α-germanium monosulfide, sheet, 2L | DFT (LDA) | CBM depth below vacuum 3.8 eV; vs experiment: GeS (Pnma): electron affinity 4.11 eV (photoemission ionisation energy minus band gap)
Bi3SbSe2Te4 (Pm), sheet, 1 layer | HSE06@PBE (remark: doubtful) | CBM depth below vacuum 4.2 eV
Ge₂S₅Sc₂ (P3̄m1), sheet, 2L | r2SCAN+rVV10 | CBM depth below vacuum 5.0 eV
zinc selenide (ZnSe), (110) film, slab thickness of about 12 Å | DFT-HSE06 | CBM depth below vacuum 3.7 eV
rock salt aluminum nitride, (001) face, t_film = 10.1 Å | DFT-PBEsol | CBM depth below vacuum 1.4 eV; vs experiment: AlN (wurtzite, P63mc): electron affinity 1.9 eV (298 K)
HfSSe (P2/m), sheet, 3 layers | HSE06@PBE | CBM depth below vacuum 4.8 eV
Cd₃MgS₂Se₂ (Cm), (010) face, t_film = 4.2 Å | DFT-PBE | CBM depth below vacuum 3.5 eV
BeCdSeTe (P3m1), (112̄0) face, t_film = 12.5 Å | PBE0@PBE | CBM depth below vacuum 3.4 eV
AlAsInSb (R3m), (112̄0) face, t_film = 8.7 Å | DFT-PBE | CBM depth below vacuum 4.0 eV
In₂SSe (P6₃mc), sheet, 2L | DFT (LDA) (remark: doubtful) | CBM depth below vacuum 4.8 eV
C₂HfSi (P3m1), (112̄0) face, t_film = 6.7 Å | DFT-PBEsol | CBM depth below vacuum 2.7 eV
orthorhombic calcium chloride (Pnnm), (010) face, t_film = 19.2 Å | DFT-r2SCAN | CBM depth below vacuum 2.3 eV
M'-YTaO4 (P2/c), (010) surface, 5.4 Å film | DFT-PBEsol | CBM depth below vacuum 3.0 eV
Pb5S4Te (R-3m), (11-20) surface, 8.6 Å film | DFT-PBE | CBM depth below vacuum 3.4 eV
HfSiO4 (Cmmm), (010) surface, 16.4 Å film | HSE06@PBE | CBM depth below vacuum 4.9 eV
gallium antimonide (GaSb), (110) film, roughly 9 Å in thickness, outermost Sb sites occupied by Bi | DFT-HSE06 | CBM depth below vacuum 3.4 eV
FePtSi₂ (P2₁), (001) face, t_film = 4.7 Å | revPBE (remark: doubtful) | CBM depth below vacuum 4.8 eV
As₃BGa₂ (P3m1), (112̄0) face, t_film = 7.7 Å | DFT-PBE | CBM depth below vacuum 4.2 eV
HfS₆Zr (Pm), sheet, 1 layer thick | PW91 (remark: doubtful) | CBM depth below vacuum 5.0 eV
AlCu₂O₄Sc (P3̄m1), (112̄0) face, t_film = 6.0 Å | DFT (LDA) | CBM depth below vacuum 2.9 eV
Ta2O5 (Pmmn), (010) surface, 19.5 Å film | DFT-PBE | CBM depth below vacuum 4.3 eV; vs experiment: Ta2O5 (phase not stated): electron affinity 3.2 eV
Ca₂F₆Pb (P3̄m1), (101̄0) face, t_film = 7.0 Å | RPBE | CBM depth below vacuum 1.8 eV
Cl₄H₂Mg₃, (100) film, thickness t ≈ 7 Å (ordered-cell indices) | DFT-PBE | CBM depth below vacuum 2.9 eV
Ge2STe (Cm), (010) surface, 8.1 Å film | DFT-PBE | CBM depth below vacuum 4.0 eV